Simulation summary

[PET-OMat-S (machine-learned potential)] BaAu2In (R-3m) (remark: without LO-TO splitting): top zone-centre optical mode = 133 cm^-1
[PET-OMat-S (machine-learned potential)] PtAl4Sn (P4/mmm) (remark: without LO-TO splitting): top zone-centre optical mode = 299 cm^-1
[AM05] CsLiTeO4 (F-43m) (remark: without LO-TO splitting): top zone-centre optical mode = 837 cm^-1
[PET-OMat-S (machine-learned potential)] Ag2CdSiSSe3 (Cm) (remark: without LO-TO splitting): top zone-centre optical mode = 446 cm^-1
[GGA-PBEsol] Zr2N2Te (P6_3/mmc, No. 194) (remark: without LO-TO splitting): top zone-centre optical mode = 574 cm^-1
[HSE12s] Sc3SbSe2 (Immm, No. 71), at 0.5 GPa (remark: without LO-TO splitting): top zone-centre optical mode = 284 cm^-1
[rVV10] Hf2ZrSe2Te4 (P3m1, No. 156), -0.8% uniaxial strain along [11-20] (remark: without LO-TO splitting): top zone-centre optical mode = 224 cm^-1
[PET-OMat-S (machine-learned potential)] Au3Ag2In (P-6m2, No. 187) (remark: without LO-TO splitting): top zone-centre optical mode = 156 cm^-1
[MACE-MPA-0 (machine-learned potential)] Ga3ScO6 (R-3, No. 148) (remark: without LO-TO splitting): top zone-centre optical mode = 690 cm^-1
[r2SCAN meta-GGA] MgSnTe2 (R-3m, No. 166), at 0.5 GPa (remark: without LO-TO splitting): top zone-centre optical mode = 252 cm^-1
[PET-OMat-S (machine-learned potential)] V2Pt (Fmmm, No. 69) (remark: without LO-TO splitting): top zone-centre optical mode = 309 cm^-1
[PET-MAD-S 1.6+D3(BJ) (machine-learned potential)] Ag2CdGeTe4 (I-42m, No. 121) (remark: without LO-TO splitting): top zone-centre optical mode = 221 cm^-1
[r2SCAN meta-GGA] SrWF6 (P312, No. 149) (remark: without LO-TO splitting): top zone-centre optical mode = 628 cm^-1
[r2SCAN meta-GGA] Ni3Sn2Pb (R32, No. 155) (remark: without LO-TO splitting): top zone-centre optical mode = 249 cm^-1
[HSE06 hybrid DFT] CaTaN2 (R-3m) (remark: without LO-TO splitting): top zone-centre optical mode = 645 cm^-1
[GGA-PBEsol] L12 FePt3 (Pm-3m), -1.5% uniaxial strain along [110] (remark: not the ground state; without LO-TO splitting): top zone-centre optical mode = 202 cm^-1
[r2SCAN meta-GGA] BaSrHgSb2 (Cmc2_1, No. 36) (remark: without LO-TO splitting): top zone-centre optical mode = 149 cm^-1
[GGA-PBEsol] In3GaP3As (Amm2, No. 38) (remark: without LO-TO splitting): top zone-centre optical mode = 331 cm^-1
[GGA-PBEsol] FeGaGe (F-43m, No. 216) (remark: without LO-TO splitting): top zone-centre optical mode = 224 cm^-1
[r2SCAN meta-GGA] In3AlP2As2 (R3m) (remark: without LO-TO splitting): top zone-centre optical mode = 428 cm^-1
[Tersoff (force field)] Ge7Si3 (R3m, No. 160), +2.4% biaxial strain in the (11-20) plane, other dimensions held (remark: without LO-TO splitting): top zone-centre optical mode = 464 cm^-1
[DFT-LDA] GeSb2Te4 (R3m, No. 160) (remark: without LO-TO splitting): top zone-centre optical mode = 184 cm^-1; vs expt.: GeSb2Te4 (alloy, R-3m): highest zone-centre phonon 172.5 cm⁻¹ (film, Raman scattering at 633 nm)
[r2SCAN meta-GGA] Cs2PdO2 (Cmc21) (remark: without LO-TO splitting): top zone-centre optical mode = 498 cm^-1
[MACE-MPA-0 (machine-learned potential)] Ti2Te (P63/mmc) (remark: without LO-TO splitting): top zone-centre optical mode = 240 cm^-1